Computed values

AgBTe2 (#122)
functional: r2SCAN
calculated band gap: 1.50 eV

Ti4AlSiC2 (#187)
functional: PBEsol+DMFT
calculated band gap: 0.00 eV

HfNb2Al (#123), in the TaNb2Al lattice
functional: PBEsol
calculated band gap: 0.00 eV

MnPtF6 (#148), uniaxial ε_[11-20] = +3%, ε⊥ = 0
functional: HISS
calculated band gap: 4.93 eV

MgSe2 (#166), ε_biax = +1.2% in the (0001) plane
functional: r2SCAN
calculated band gap: 0.34 eV

NaAlS2 (#15)
functional: DD-RSH-CAM
calculated band gap: 5.57 eV

Ra2YSbO6 (Immm), on the lattice of Ra2YBiO6
functional: DSH
calculated band gap: 6.22 eV

ZnTe (F-43m), +2.4% uniaxial strain along [110], other dimensions held
functional: RS-DDH
calculated band gap: 1.84 eV
experiment: unstrained ZnTe (zinc blende, F-43m): band gap = 2.25 eV

zirconium germanate (#65), ε_biax = -0.75% in the (010) plane
functional: revM11
calculated band gap: 8.99 eV

V3W (#63)
functional: HSE06
calculated band gap: 0.00 eV

SrMgAsO4F (#15)
functional: r2SCAN+D3(BJ)-ATM
calculated band gap: 4.99 eV

VRh2Ga (#123)
functional: PBEsol
calculated band gap: 0.00 eV

rubidium niobate (#160)
functional: DSH
calculated band gap: 5.06 eV

Cu2GaBTe4 (#82), +1% uniaxial strain parallel to [100]
functional: TASK
calculated band gap: 1.30 eV

B3 aluminum arsenide, ε_biax = +0.75% in the (110) plane
functional: HISS
calculated band gap: 2.33 eV
experiment: unstrained AlAs (F-43m): band gap = 2.16 eV

Zr2AgSi (P4/mmm)
functional: PBEsol
calculated band gap: 0.00 eV

γ′-TaCo3
functional: v2-sregTM
calculated band gap: 0.00 eV

Hf2GaC (#160)
functional: LDA
calculated band gap: 0.00 eV

BaAlAgGe2 (#119), in the BaMgAgGe2 lattice
functional: PBEsol
calculated band gap: 0.00 eV

Ca2SrSn2O7 (#139)
functional: BEEF-vdW
calculated band gap: 1.89 eV

In2Al5As4P3 (R3m), +1% biaxial strain in the (0001) plane
functional: PBE0+SOC
calculated band gap: 2.23 eV

ordered W0.25Mo0.75S2 (#187), +1.12% shear deformation between [1-100] and [0001]
functional: HISS
calculated band gap: 1.41 eV

Sr2PbO4-type cadmium stannate, +3.6% shear deformation between [001] and [010]
functional: B1WC
calculated band gap: 1.88 eV

Ag2Al (#189)
functional: HISS
calculated band gap: 0.00 eV

epsilon-dititanium nitride, +1.5% uniaxial strain parallel to [110]
functional: HSE06
calculated band gap: 0.00 eV

wurtzite beryllium oxide (#186), -1% uniaxial strain parallel to [11-20]
functional: DD-r2SCANH
calculated band gap: 11.58 eV
experiment: unstrained BeO (P63mc): band gap = 10.4 eV

ordered Mg0.25Cd0.25Zn0.5 (#139), in the MgAuZn2 lattice
functional: LDA
calculated band gap: 0.00 eV

Zr2TeSe6 (C2/m)
functional: vdW-DF-cx
calculated band gap: 0.63 eV

Al3NAs2 (#119)
functional: TASK
calculated band gap: 1.23 eV

beta-zirconium monosilicide (#63), +1.2% uniaxial strain parallel to [010]
functional: HISS
calculated band gap: 0.00 eV
experiment: unstrained ZrSi (B27, Pnma): band gap = 0 eV (metallic, no gap)

BaAuGaSn2 (#107)
functional: r2SCAN+SOC
calculated band gap: 0.00 eV

NaMg2AlS4 (#121), ε_biax = +2.4% in the (100) plane
functional: HSE06
calculated band gap: 4.31 eV